{"compound": "TbAsSe", "space_group": "Pnma", "method": "r2SCAN", "average QTAIM charge of Tb [e]": 1.80, "average QTAIM charge of As [e]": -0.56, "average QTAIM charge of Se [e]": -1.24}
{"compound": "PtCu4O5", "space_group": "P2/m", "method": "HSE06", "theoretical band gap [eV]": 2.04}
{"compound": "GaMnHf", "space_group": "P63/mmc", "method": "r2SCAN", "electronic density of states N(E_F) with SO coupling [per eV per atom]": 0.41}
{"compound": "CaPuIrO6", "space_group": "P-31c", "method": "HSE06", "theoretical band gap [eV]": 0.96}
{"compound": "NaSn(C2O4)F·H2O", "space_group": "P-1", "method": "r²SCAN+rVV10", "stiffness coefficient c45 [GPa]": -1.8, "stiffness coefficient c46 [GPa]": -3.3, "stiffness coefficient c56 [GPa]": -7.3}
{"compound": "Pd2NiTe4", "space_group": "C2/m", "method": "r2SCAN", "stiffness coefficient c44 [GPa]": 17.4, "stiffness coefficient c55 [GPa]": 24.6, "stiffness coefficient c66 [GPa]": 35.6, "stiffness coefficient c15 [GPa]": -3.6, "stiffness coefficient c25 [GPa]": -5.3, "stiffness coefficient c35 [GPa]": -3.6}
{"compound": "NpGdO4", "space_group": "P4/mmm", "method": "r²SCAN+U", "saturation magnetization [T]": 1.36}
{"compound": "BaN6", "space_group": "P21/m", "method": "r2SCAN", "average QTAIM charge of Ba [e]": 1.66, "average QTAIM charge of N [e]": -0.28}
{"compound": "Au4Pt2Ca", "space_group": "I4/mmm", "method": "r2SCAN", "mean Bader basin volume V_Bader of Ca [Å3]": 12.9, "mean Bader basin volume V_Bader of Pt [Å3]": 18.2, "mean Bader basin volume V_Bader of Au [Å3]": 20.1}
{"compound": "Ce2Br2Cl3", "space_group": "C2/m", "method": "r²SCAN+U", "net spin moment [μB/atom]": 0.00}
{"compound": "BiZr4Te3", "space_group": "Pmmn", "method": "r²SCAN+rVV10", "plasma frequency [eV]": 2.33, "root-mean-square Fermi velocity [×10⁵ m/s]": 2.85, "ρλ [×10⁻¹⁶ Ω m²]": 31.6, "plasma frequency along the direction where it is lowest [eV]": 2.01, "ħω_p (max) [eV]": 2.57, "ρ × λ (best axis) [×10⁻¹⁶ Ω m²]": 25.3}
{"compound": "C12H12Cl3N2Sb", "space_group": "P-1", "method": "r²SCAN+rVV10", "E(VB) − E(VB−1) [eV]": 0.18}
{"compound": "AlZnNiZr", "space_group": "F-43m", "method": "r2SCAN", "number of electrons in occupied 3p states per Al atom": 2.8, "centre of gravity of the occupied Al 3p states with respect to the Fermi energy [eV]": -3.68}
{"compound": "RuLa6I10", "space_group": "P-1", "method": "r²SCAN+rVV10", "nearest-neighbour bond length d(La–Ru) [Å]": 2.62, "nearest-neighbour bond length d(La–I) [Å]": 3.17}
{"compound": "PtTe2F", "space_group": "C2/m", "method": "r²SCAN+rVV10", "principal EFG component V_zz at the F site [×10²¹ V/m²]": 14.2, "η_Q(F)": 0.05}
{"compound": "Sn2OF2", "space_group": "P21/m", "method": "r²SCAN+rVV10", "number of electrons in occupied 2p states per F atom": 5.6, "F 2p-band center vs. VBM (occupied states) [eV]": -5.55}
{"compound": "Al4GaAg3La2", "space_group": "P-4m2", "method": "r2SCAN", "plasma frequency [eV]": 4.61, "root-mean-square Fermi velocity [×10⁵ m/s]": 6.58, "ρλ [×10⁻¹⁶ Ω m²]": 15.9, "plasma frequency along the direction where it is lowest [eV]": 3.62, "ħω_p (max) [eV]": 5.03, "ρ × λ (best axis) [×10⁻¹⁶ Ω m²]": 13.3}
{"compound": "alpha-PbO2-type SnO2", "space_group": "Pbcn", "method": "HSE06", "theoretical band gap [eV]": 3.13, "lab value": "SnO2 (Pbcn): band gap 3.74 eV (film, optical transmission)"}
{"compound": "FeErC2", "space_group": "Amm2", "method": "r2SCAN", "remark": "4f moments left out", "d ln μ/d ln V of the magnetic moment μ": 1.37, "bulk modulus B [GPa]": 153}
{"compound": "Pt5Ni2Ta", "space_group": "Pbam", "method": "r2SCAN", "g(E_F) [per eV per atom]": 0.69}
{"compound": "Al2Rh3Mo", "space_group": "P4/mmm", "method": "r2SCAN", "stiffness coefficient c11 [GPa]": 442, "stiffness coefficient c12 [GPa]": 119, "stiffness coefficient c13 [GPa]": 168, "stiffness coefficient c33 [GPa]": 371, "stiffness coefficient c44 [GPa]": 159, "stiffness coefficient c66 [GPa]": 118}
{"compound": "NpO5Se", "space_group": "P21/m", "method": "r²SCAN+rVV10", "principal EFG component V_zz at the Se site [×10²¹ V/m²]": -37.5, "η_Q(Se)": 0.03}
{"compound": "SrRe2O8", "space_group": "P-3m1", "method": "r²SCAN+rVV10", "B/G": 2.58, "longitudinal wave velocity [km s⁻¹]": 2.82, "transverse sound velocity [km s⁻¹]": 1.43, "mean acoustic wave velocity [km s⁻¹]": 1.60, "Debye temperature (Θ_D) [K]": 187, "glass limit of κ_lat [W/mK]": 0.49}
{"compound": "C6H4KNO3", "space_group": "P21/c", "method": "r²SCAN+rVV10", "magnitude of C_Q(N) [MHz]": 1.10, "highest-frequency N NQR line [MHz]": 1.09}